Calculated properties

When V_B[0] in a sheet of boron monophosphide (32 atoms/cell) is calculated with LDA, the work function is 5.5 eV.

When a (110) slab of antifluorite dilithium selenide (17.0 Å thick film) is calculated with MS2, the CBM depth below vacuum is 1.8 eV.

We ran PBEsol on As substituting for S in CaS (space group R-3m) (under +1.2% of biaxial strain in the (111) plane, 1 in 16) (remark: doubtful: it includes the strain energy of another functional's geometry) and found that its energy of substitution is 3.5 eV.

We ran LDA on V_Mo[0] (site 2 of 2) in Mo2RuN3 (space group Cc) (36 atoms/cell) and found that its DOS near EF (about ±0.4 eV) is 0.520 states/eV per atom.

When a (001) slab of palladium diantimonide (space group C2/c) (6.0 Å thick film) is calculated with LDA (remark: doubtful: it includes the strain energy of another functional's geometry), the surface energy σ is 1.0 J m⁻².

We ran PBEsol on a (001) film of NiGe (about 12 Å thick, with Al for the outermost Ge) and found that its DOS near EF (about ±0.2 eV) is 0.324 states/eV per atom.

When O substituting for N in Ga2NP (space group P-4m2) (1 in 8) is calculated with PBE, the energy of substitution is -1.9 eV.

When SnGe2Si9 (space group P31m) is calculated with MACE-MPA-0 (machine-learned potential), the bulk modulus K is 82 GPa.

When a (11-20) slab of R8 germanium (H-terminated 17.5 Å slab) is calculated with PBE, the z_max − z_min of the non-H nuclei in the slab is 17.00 Å and the shortest distance between non-H atoms is 2.435 Å.

We ran LDA on CrWN2 (space group Pmm2) (remark: doubtful) and found that its atomic volume is 9 A^3/atom.

We ran LDA on Bh CoPt (space group P-6m2) and found that its DOS near EF (about ±0.2 eV) is 1.027 states/eV per atom, its mean Fermi speed is 3.596 10⁵ m/s, its spin polarisation of the electronic states near the Fermi level is -62.66 % and its maximum atom-resolved spin moment is 1.815 Bohr magnetons. Experiment gives CoPt (CuAuI type, P4/mmm) an ordered moment of 1.6 μB (for Co, atomically ordered).

We ran r2SCAN+D3(BJ) on a (100) slab of Sc2S2Se (space group I-4m2) (7.5 Å thick film) and found that its CBM depth below vacuum is 5.1 eV.

We ran r2SCAN on YLuB4C4 (space group P4/m) and found that its unit-cell parameter a is 5.318 Å and its c lattice constant is 3.519 Å.

When cobalt metastannate (space group R32) is calculated with SevenNet-l3i5 (machine-learned potential), the atomic volume is 12 A^3/atom.

We ran HSE06@PBE on Sn3GeSi4C8 (space group R3m) and found that its calculated band-gap energy is 1.7 eV.

When Ti3V2Si3 (space group P63/mcm) is calculated with rSCAN (remark: doubtful: the average over energy may be far from the value at the Fermi level itself, and can even change the other way), the DOS near EF (about ±0.4 eV) is 0.623 states/eV per atom.

When the (001) surface of Fe2Si (space group I4/mmm) (4.4 Å film) is calculated with r2SCAN, the work function is 4.5 eV.

When the (100) surface of VMoPt4 (space group C2/m) (8.4 Å film) is calculated with PBE, the surface energy σ is 2.2 J m⁻².

When ScIn3O6 (space group Pc) is calculated with PBE, the CBM effective mass is 0.25 m_0.

When MgGaAl14 (space group R-3m) is calculated with SevenNet-0 (machine-learned potential) (remark: doubtful: it relaxed to a cell whose proportions differ from the given one's by over 8%), the VRH shear modulus G is 13.81 GPa, the Hill-averaged Young's modulus is 38.91 GPa, the single-crystal elastic constant C11 is 93.42 GPa, the single-crystal elastic constant C12 is 62.93 GPa, the single-crystal elastic constant C13 is 58.06 GPa and the single-crystal elastic constant C33 is 91.62 GPa.

When a (0001) slab of Zr2Ta3 (space group R-3m) (4.9 Å thick film) is calculated with PBEsol, the nearest-neighbor distance averaged over all atoms is 2.647 Å, the film thickness (nucleus to nucleus) is 3.795 Å and the min. internuclear distance is 2.600 Å.

When Sb_Pt (next to 2 S and 4 Se) in PtSSe (space group C2/m) (doped with 12.5% antimony) is calculated with r2SCAN+rVV10 (remark: doubtful: it relaxed to a cell whose proportions differ from the given one's by over 8%), the DOS near EF (about ±0.4 eV) is 0.178 states/eV per atom.

When a (100) slab of SrAgSF (space group P4/nmm) (6.1 Å thick film) is calculated with rev-vdW-DF2, the CBM depth below vacuum is 3.3 eV.

We ran PBEsol on a (11-20) slab of TiCuAl3 (space group P3m1) (4.2 Å thick film) and found that its nearest-neighbor distance averaged over all atoms is 2.553 Å, its film thickness (nucleus to nucleus) is 2.422 Å and its min. internuclear distance is 2.504 Å.

We ran PBE on cubic CsHgCl3 and found that its atomic volume is 32 A^3/atom. Experiment gives it a volume of 32.20 Å³/atom (diffraction).

When V_In[0] (site 1 of 4) in In4AlP5 (space group Cm) (30 atoms/cell) is calculated with PBEsol, the calculated largest eigenvalue gap in the neighborhood of the Fermi level is 0.906 eV and the calculated energy gap between occupied and unoccupied states is 0.000 eV. In experiments on Al0.2In0.8P (P63mc), the band gap is 1.8 eV (nanostructure, 300 K, broad cathodoluminescence peak assigned to the shell).

When the (001) surface of KF (space group Fm-3m) (21.3 Å film) is calculated with PBEsol, the ionization energy is 6.1 eV. When KF (Fm-3m) is measured, the ionisation energy is 10.44 eV (photoelectric threshold).

We ran HSE06@PBE on Ga2Te2ClI (space group P2/m) and found that its calculated band-gap energy is 2.3 eV.

We ran PBEsol on a neutral Ga-on-V antisite in Mg2GaVP4 (space group I-4) (32-atom cell) (remark: doubtful: the moment doesn't fit the electron count, so bands are partly filled on this k-mesh) and found that its calculated largest eigenvalue gap in the neighborhood of the Fermi level is 0.299 eV and its calculated energy gap between occupied and unoccupied states is 0.000 eV.

When a (010) slab of GeSi2C2Sn (space group Cm) (3.4 Å thick film) is calculated with PBEsol, the ionization energy is 5.0 eV.

We ran SevenNet-0 (machine-learned potential) on In_Ge (site 4 of 4) in Ge2STe (space group Cm) (on 1 of 16 sublattice sites) (remark: doubtful: it relaxed to a cell whose proportions differ from the given one's by over 8%) and found that its energy of substitution is -0.5 eV.

We ran r2SCAN on In3GaBr3 (space group Pm-3m) (remark: doubtful) and found that its DOS near EF (about ±0.4 eV) is 0.254 states/eV per atom.